First-principles data

Task: estimate the r2SCAN result for an orthorhombic AuCuSn8(010) slab (C222, orthorhombic) (17.4 Å slab).
Answer: work function 4.09 eV

Task: estimate the PBEsol result for a slab cut parallel to the (001) plane of ThGe2 (roughly 10 Å in thickness, outermost Th sites occupied by Sc).
Answer: work function 3.89 eV

Q: What does PBEsol give for a slab cut parallel to the (11-20) plane of NbB2 (roughly 9 Å in thickness, outermost Nb sites occupied by W)?
A: The work function is 5.37 eV.

Task: estimate the PW91 result for a cubic NiAl(001) slab (P213, cubic) (11.6 Å slab).
Answer: work function 4.36 eV
When NiAl (Pm-3m) is measured, the work function is 4.8 eV (single crystal, (110) face).

Q: What does r2SCAN give for the (10-11) surface of OsPt4 (R-3m) (9.5 Å film)?
A: The work function is 5.51 eV.

Q: What does PBE give for the (11-20) surface of delafossite PdCoO2 (R-3m) (5.6 Å film)?
A: The work function is 4.59 eV.
In the lab, PdCoO2 (R-3m) shows a work function of 7.8 eV (single crystal, (0001) face, scanning tunnelling microscopy).

Q: What does PBE give for a trigonal Ge3C(11-20) slab (P3m1, trigonal) (9.0 Å slab)?
A: The work function is 4.40 eV.

Task: estimate the PBEsol result for a tetragonal LuNi2B2C(100) slab (I4/mmm, tetragonal) (5.1 Å slab).
Answer: work function 4.34 eV

Q: What does PBEsol give for a rhombohedral HfTaC2(10-10) slab (R-3m, rhombohedral) (5.5 Å slab)?
A: The work function is 4.23 eV.

Q: What does PBE give for a tetragonal RuNiSi4(101) slab (P4/mmm, tetragonal) (12.8 Å slab)?
A: The work function is 4.96 eV.

Task: estimate the r2SCAN+D3(BJ) result for a hcp Cs(0001) slab (17.6 Å slab).
Answer: work function 2.04 eV
As measured, Cs (bcc, Im-3m) has a work function of 2.14 eV (polycrystal, photoelectric).

Q: What does PBE give for an orthorhombic OsS2(100) slab (Pnnm, orthorhombic) (18.0 Å slab)?
A: The work function is 4.84 eV.

Q: What does r2SCAN give for a tetragonal Ti2ZrCN2(110) slab (I4/mmm, tetragonal) (8.8 Å slab)?
A: The work function is 2.87 eV.

Q: What does r2SCAN give for a hexagonal ZnAg3(0001) slab (P63/mmc, hexagonal) (9.3 Å slab) (remark: doubtful)?
A: The work function is 4.58 eV.

Q: What does LDA give for an orthorhombic CoNiSi2(110) slab (Pmm2, orthorhombic) (4.3 Å slab)?
A: The work function is 5.05 eV.

Task: estimate the PBE+D3(BJ) result for a sheet of WMoTe4 (Pmn21) (1 layer) (remark: doubtful: the result may have an error that comes from the set-up or the analysis).
Answer: work function 4.42 eV

Task: estimate the r2SCAN result for a monoclinic Mn2SiGe(100) slab (P21, monoclinic) (4.6 Å slab).
Answer: work function 4.33 eV

Task: estimate the revPBE result for a two-dimensional (2D) nanosheet of monoclinic HfZrSe2Te2 (P2/m, monoclinic) (layer count 2).
Answer: work function 4.83 eV

Q: What does PBEsol give for a tetragonal LaRh2B2C(100) slab (I4/mmm, tetragonal) (5.8 Å slab)?
A: The work function is 4.02 eV.

Task: estimate the r2SCAN result for a hexagonal FeCo2(11-20) slab (P-6m2, hexagonal) (3.7 Å slab).
Answer: work function 4.25 eV

Q: What does PW91 give for the (010) surface of PtPd3Ni2Si3 (Amm2) (21.1 Å film)?
A: The work function is 4.74 eV.

Q: What does PBEsol give for a C40 HfSn2(0001) slab (10.3 Å slab)?
A: The work function is 4.06 eV.

Task: estimate the PBEsol result for a Ni(001) slab (5.2 Å slab).
Answer: work function 5.01 eV
In the lab, it shows a work function of 5.22 eV ((001) face).

Q: What does PBEsol+SOC give for the (10-10) surface of Re2C (P63/mmc) (5.0 Å film)?
A: The work function is 4.87 eV.